cuprite (Cu₂O), +3% uniaxial strain along [111], other dimensions held | HSE06 | calculated smallest direct gap 1.950 eV [measured: unstrained Cu2O (Pn-3m): band gap 2.17 eV (0 K, direct)]
Ni₃Pd₄ (space group R3̄m), +3% biaxial strain in the (0001) plane | PBE | calculated band gap 0.0 eV
Nb₂ZrHfO₈ (space group Pm) | MACE-MPA-0 (machine-learned potential) | bulk modulus 205 GPa
Li₈SiGeO₈ (space group Amm2) | SevenNet-0 (machine-learned potential) | volume 10 Å³/atom
ordered MoSe₁.₇₅S₀.₂₅, 2D form | PET-OMat-S (machine-learned potential) | formation energy -0.7 eV/atom
Ta5NbC6 (space group C2/m), -0.8% uniaxial strain along [100] | r2SCAN | longest distance from C to its first shell of neighbours 2.252 Å | mean transverse strain 0.204 %
GeSiN₂O (space group Cm), -0.8% biaxial strain in the (100) plane | PBE | lattice constant a 5.709 Å | lattice constant b 9.126 Å | lattice constant c 5.010 Å | density 3.683 g/cm³ | mean distance to the nearest neighbour 1.727 Å | longest distance from Ge to its first shell of neighbours 1.855 Å
NbSe2, sheet, -2.4% biaxial strain in its plane | GFN1-xTB (tight binding) | density of states within about 0.2 eV of the Fermi level 1.672 states/eV per atom | energy relative to the unstrained cell 5.007 meV/atom | mean in-plane stress, positive in tension -0.753 N/m
ordered W₀.₁₂₅Mo₀.₈₇₅N (space group P6̄m2) | MACE-MPA-0 (machine-learned potential) | lowest optical phonon at the zone centre (negative if imaginary) 57.88 cm⁻¹
ordered GaAs₀.₅P₀.₅ (space group Cm), +2% uniaxial strain along [001], other dimensions held | HSE06@PBE | calculated smallest direct gap 1.744 eV [measured: GaAs0.5P0.5 (alloy, F-43m): smallest direct gap 2.04 eV (polycrystal, 1e+17 carriers per cm³, 300 K, electroreflectance)]
AlGa₂In₂As₅ (space group R3m) | PBE | lattice constant a 4.186 Å | lattice constant c 51.42 Å | density 4.919 g/cm³ | mean distance to the nearest neighbour 2.523 Å | shortest distance from As to its first shell of neighbours 2.471 Å | longest distance from As to its first shell of neighbours 2.672 Å
rock salt ZrN (space group Fm3̄m) | optB88-vdW | density of states within about 0.2 eV of the Fermi level 0.341 states/eV per atom | mean Fermi velocity 9.993 10⁵ m/s
Co₈Nb₂WTi (space group P3m1) | PBEsol | density 10.33 g/cm³ | mean distance to the nearest neighbour 2.441 Å | lattice constant a 4.663 Å | lattice constant c 7.591 Å | mean distance from the W site to its 16 nearest neighbours 2.745 Å
zinc blende BP (space group F4̄3m), +2.25% biaxial strain in the (001) plane, other dimensions held | HSE06 | calculated smallest direct gap 4.037 eV [measured: BP (F-43m): smallest direct gap 4.25 eV (film, photo- and electroreflectance)]
NbVO₄ (space group Cmmm), +1% biaxial strain in the (001) plane | PBEsol | volume 11 Å³/atom
ordered Hf₀.₇₅Zr₀.₂₅N (space group C2/m), -2% biaxial strain in the (010) plane | PBE | volume 11 Å³/atom
Mg₂GeSiN₄ (space group Pc), -0.75% uniaxial strain along [010] | PBE | lattice constant a 5.130 Å | lattice constant b 5.388 Å | lattice constant c 8.344 Å | density 3.742 g/cm³ | mean distance to the nearest neighbour 1.852 Å | shortest distance from Mg to its first shell of neighbours 2.073 Å
Al₂BiScO₆ (space group P3̄m1) | PBE | calculated smallest direct gap 2.482 eV
LaSi₂TaO₈ (space group I4̄m2), at 2.5 GPa | PBEsol | change in volume -1.261 %
VGa3 (space group Pm-3n) | PBEsol (remark: not the ground state) | largest spin moment on one atom 1.829 μB
In₂FeS₄ (space group Fd3̄m), +2.4% uniaxial strain along [001] | HSE06 | largest spin moment on one atom 3.367 μB
Y₂GeSiO₇ (space group Cm) | PBE | calculated smallest direct gap 4.622 eV
ordered Si₂.₅Ge₀.₅C₂ (space group I4̄), -0.5% biaxial strain in the (001) plane | PBE | energy relative to the unstrained cell 0.626 meV/atom | mean in-plane stress, positive in tension -1.681 GPa
Ba2TiSnO6 (space group P4/mmm) | optB88-vdW (remark: doubtful) | electron effective mass 0.42 m_e